## LiLa2NbO6 (P21/c), +1% uniaxial strain along [001]
DFT-r2SCAN results
lattice constant a: 5.622 Å
lattice constant b: 5.738 Å
lattice constant c: 9.798 Å
density: 6.095 g/cm³
mean distance to the nearest neighbour: 2.085 Å
shortest distance from La to its first shell of neighbours: 2.385 Å
experiment: LiLa2NbO6 (P21/c): a = 5.603, b = 5.763 Å (3.5 K, neutron powder diffraction, on the paper's own axes)

## WIr$_{2}$Co (#63)
SG4 results
volume: 13.4 Å³ per atom